Calculated properties

Formula & Space group & Case & Functional & Remark & Result & observed \\
\hline
tetragonal AuTl₈ & I4/mmm & - & DFT (PBEsol) & - & density 12.31 g/cm³; energy above competing phases 38 meV/atom; states at Fermi level 0.56 per eV per atom & - \\
rhombohedral GaAlSb₂ & R3m & - & G0W0 with spin-orbit coupling & - & calculated band gap 0.88 eV & - \\
rhombohedral MgHgTe₂ & R3m & - & fully quasi-harmonic phonons in HSE06 (with r²SCAN's k-mesh correction) & - & mean linear thermal expansion at 300 K in the full quasi-harmonic approximation by HSE06 7.1 10⁻⁶/K & - \\
orthorhombic calcium hafnate & Pnma & - & fully quasi-harmonic phonons in HSE06 (with r²SCAN's k-mesh correction) & - & mean linear thermal expansion at 300 K in the full quasi-harmonic approximation by HSE06 8.4 10⁻⁶/K & linear thermal expansion coefficient 7.28 10⁻⁶/K (298 to 1273 K) \\
alpha-zinc orthovanadate & - & - & G0W0 from r²SCAN (with r²SCAN's spin-orbit coupling added) & - & calculated least direct gap by G0W0 with spin-orbit coupling 4.77 eV; calculated excess of the least direct gap over the band gap by G0W0 with spin-orbit coupling 0.06 eV & - \\
tetragonal LaCoGeN & P4/nmm & - & phonons alone in r²SCAN, at 300 K & - & mean free path of electrons at 300 K in r2SCAN, with any correction for spin-orbit coupling 4.7 nm; phonon-limited resistivity at 300 K 48.03 μΩ cm & - \\
AlGeO3 & P-31m & - & AMSET (on r²SCAN's bands) & - & mobility of electrons in the photodiode 136.0 cm²/(V s); mobility of holes in the photodiode 66.4 cm²/(V s) & - \\
monoclinic Al₂SiTe & C2/m & - & HSE06 hybrid DFT & - & calculated least direct gap 1.34 eV; calculated band gap with spin-orbit coupling 0.64 eV & - \\
Tl3SbS3 & R3m & - & r²SCAN+rVV10 & - & density 7.13 g/cm³; energy above competing phases -8 meV/atom; cohesive energy 3.15 eV/atom & - \\
Zr8SnSi7 & P-1 & - & r2SCAN meta-GGA & - & share of the positive part of the expansion at 300 K that modes with a negative Grüneisen parameter cancel, by r2SCAN 0.00 %; mean linear thermal expansion at 300 K in the full quasi-harmonic approximation by r2SCAN 8.1 10⁻⁶/K & - \\
orthorhombic NbNiAs₂ & Pnma & - & r²SCAN with the coupling to phonons & - & Sommerfeld coefficient γ in r2SCAN, with any correction for spin-orbit coupling 4.40 mJ/(mol K²) & - \\
CuScS2 & P3m1 & - & r²SCANh & - & static dielectric constant 16.2 & - \\
orthorhombic PrRhIn₄ & Pmma & - & r²SCAN+rVV10 & - & density 8.53 g/cm³; energy above competing phases 38 meV/atom; states at Fermi level 0.30 per eV per atom & - \\
monoclinic MgSc₄S₇(31-1) surface & Cm & - & r²SCAN+rVV10 & - & surface energy 0.79 J/m² & - \\
hexagonal Sr₃(BO₃)P & P6₃/mmc & - & r2SCAN meta-GGA & - & shear modulus 41 GPa; Young's modulus 101 GPa & - \\
Ba2As & I4/mmm & - & r²SCAN+rVV10 & - & volume 37.0 Å³ per atom & volume 38.07 Å³/atom (diffraction) \\
tetragonal CaFeSi₄O₁₀ & P4/ncc & - & r²SCAN+U & - & free path beyond which half of the heat is carried at 300 K by the Boltzmann equation in r2SCAN+U 1.7 nm; share of the heat-carrying phonons' scattering that is by four-phonon collisions at 300 K by the Boltzmann equation in r2SCAN+U 27.2 % & - \\
triclinic HfTe₄Cl₆ & P-1 & - & BSE on r²SCAN & - & linear dichroism of the Cl K edge 0.22 Mb; depth of the Cl K edge's first peak under the conduction band by the Bethe-Salpeter equation -1.1 eV & - \\
orthorhombic LiEr₄Ge₄ & Pnma & - & a learned potential, Reuss's bound at 300 K, on a structure that the potential relaxed and DFT didn't & - & Reuss bulk modulus at 300 K by a learned potential 75.0 GPa & - \\
rhombohedral MgSn(CO₃)₂ & R-3 & - & HSE06 hybrid DFT & - & calculated least direct gap 5.03 eV & - \\
rhombohedral Mg₄GeSi & R-3m & - & HSE06 hybrid DFT & - & magnetic moment 0.00 μB per atom & - \\
trigonal K₄Hf₅O₁₂ & P-3m1 & - & r2SCAN meta-GGA & - & density 6.85 g/cm³; energy above competing phases -21 meV/atom; cohesive energy 6.54 eV/atom & - \\
antipolar orthorhombic zirconium dioxide & - & - & r²SCAN+rVV10 & - & shear modulus 113 GPa; Young's modulus 291 GPa & ZrO2 (baddeleyite, P21/c): shear modulus 97 GPa; ZrO2 (phase not stated): Young's modulus 200 GPa \\
BaC4O4 & I4/mcm & - & r2SCAN meta-GGA & with a line 92% as strong at 150 cm⁻¹ & strongest Raman line between 120 and 400 cm⁻¹ 180 cm⁻¹ & - \\
orthorhombic Y₂TiO₅ & - & - & an optimally tuned hybrid with spin-orbit coupling & - & calculated band gap 6.05 eV & - \\
tetragonal GdPt₂O₄(100) surface & I4₁/a & - & r2SCAN meta-GGA & - & surface energy 1.77 J/m² & - \\
orthorhombic YNi₂Ga₅(103) surface & Immm & no spin & DFT (PBEsol) & - & work function 4.34 eV & - \\
rhombohedral HgGa₄Sb₄Te & R3m & - & Boltzmann equation in r²SCAN+rVV10 & - & share of the lattice thermal conductivity that is tunnelling between modes at 300 K by the Boltzmann equation in r2SCAN 3.30 %; mean width of the phonons, as a share of their frequency, in r2SCAN with dispersion forces at 300 K 3.0 % & - \\
monoclinic La₃Re₂O₁₀ & C2/m & - & r²SCAN with the gap of HSE06, with independent particles & - & film's extinction coefficient k at 248 nm 1.14; film's refractive index n at 248 nm 2.07 & - \\
CrB-type tantalum monoboride(150) surface & - & - & r2SCAN meta-GGA & - & surface energy 3.68 J/m² & - \\
orthorhombic Tc₂Co(131) surface & Cmcm & - & r2SCAN meta-GGA & - & surface energy 2.50 J/m² & - \\
tetragonal Cd₅Se₄S & I-4 & temperature: 300 & r²SCAN+rVV10 & - & lattice thermal conductivity along c at 300 K by the Boltzmann equation in r2SCAN 5.32 W/(m K) & - \\